First-principles data

With GW (G0W0 from PBE), we obtain for ScLaO3 [P3m1, trigonal] (P = 4 GPa) a computed minimum direct energy gap of 5.681 eV. Experiment gives ScLaO3 (Pnma) at ambient pressure a band gap of 6.0 eV (onset of optical conductivity).
With GW (G0W0 from PBE), we obtain for calcite-type GaBO3 [R-3c] a computed minimum direct energy gap of 6.573 eV.
With DFT-HSE06, we obtain for AlCuCl2Br2 [Cm, monoclinic] a computed minimum direct energy gap of 3.191 eV. In the lab, AlCuCl2Br2 (alloy, P-42c) shows an optical gap of 4.39 eV (diffuse reflectance onset).
Calculations on SnPbP2 [R3m, rhombohedral] with PBE0 yield a computed minimum direct energy gap of 1.885 eV.
With DFT (LDA), we obtain for CaZrO3 [P3m1] (-1% biaxial strain in the (0001) plane) a computed minimum direct energy gap of 3.578 eV.
With DFT-HSE06, we obtain for ferroelectric orthorhombic HfO2 ((001) in-plane biaxial strain of -0.75%) a computed minimum direct energy gap of 6.222 eV. In the lab, unstrained HfO2 (phase not stated) shows a smallest direct gap of 5.9 eV.
With GW (G0W0 from PBE), we obtain for SnTiSr2O6 [Pmm2, orthorhombic] a computed minimum direct energy gap of 4.435 eV.
Calculations on PbHfSi3O9 [P-6c2] with HSE06@PBE yield a computed minimum direct energy gap of 5.229 eV.
Calculations on Ga2In3P3As2 [R3m, rhombohedral] (P = 2 GPa) with r2SCAN+D4 yield a computed minimum direct energy gap of 0.663 eV.
Calculations on GeSi2 [C2/m, monoclinic] (ε_[100] = +1.2%, uniaxial) with PBE0 yield a computed minimum direct energy gap of 2.334 eV.
With DFT-r2SCAN, we obtain for cubic ZnS a computed minimum direct energy gap of 2.738 eV. As measured, it has a band gap of 3.6 eV (sphalerite, at Γ).
Calculations on double perovskite Ba2ScNbO6 [Fm-3m] with GW (G0W0 from PBE) yield a computed minimum direct energy gap of 4.125 eV.
With GW (G0W0 from PBE), we obtain for cubic ZrO2 [Fm-3m] a computed minimum direct energy gap of 5.202 eV. In the lab, ZrO2 (monoclinic, P21/c) shows a smallest direct gap of 5.3 eV (electron energy loss spectroscopy).
Calculations on SnHf2GeO8 [Immm, orthorhombic] with DFT-PBE yield a computed minimum direct energy gap of 1.886 eV.
With DFT-PBE, we obtain for ordered W0.75Mo0.25O3 [I4mm, tetragonal] ((100) in-plane biaxial strain of +1.5%) a computed minimum direct energy gap of 0.382 eV.
Calculations on InGaP2 [P3m1] with PBE0@PBE yield a computed minimum direct energy gap of 2.076 eV. In the lab, Ga0.5In0.5P (alloy, F-43m) shows a band gap of 1.9 eV (298 K, direct, random alloy (disordered Ga/In)).
With GFN1-xTB (tight binding), we obtain for GeSi4 [Cm] (+0.5% biaxial strain in the (100) plane) a computed minimum direct energy gap of 0.810 eV.
Calculations on CdBaOS [R3m, rhombohedral] (using the BaSrOS cell parameters) with HSE06@PBE yield a computed minimum direct energy gap of 2.445 eV.
With DFT (LDA), we obtain for MoW3Se6Te2 [Pmm2, orthorhombic] (ε_[001] = -1%, uniaxial) a computed minimum direct energy gap of 0.823 eV.
With DFT-r2SCAN, we obtain for Zr2CaBaO6 [Pmm2, orthorhombic] a computed minimum direct energy gap of 4.138 eV.
Calculations on W2Mo2S5Se3 [P3m1] (+3.6% biaxial strain in the (0001) plane, other dimensions held) with GFN1-xTB (tight binding) (remark: doubtful: it relaxed to a cell whose proportions differ from the given one's by over 8%) yield a computed minimum direct energy gap of 0.452 eV.
Calculations on GaAlO3 [R3c] (+1.6% biaxial strain in the (0001) plane) with HSE06@PBE yield a computed minimum direct energy gap of 5.014 eV. In experiments on GaAlO3 (alloy, R-3c), the band gap is 6.45 eV (film, XPS energy-loss onset).
With DFT-PBE, we obtain for Ga2YLaO6 [R32, rhombohedral] a computed minimum direct energy gap of 3.930 eV.
With revPBE+D3, we obtain for AlGa5As6 [Cm, monoclinic] a computed minimum direct energy gap of 0.586 eV.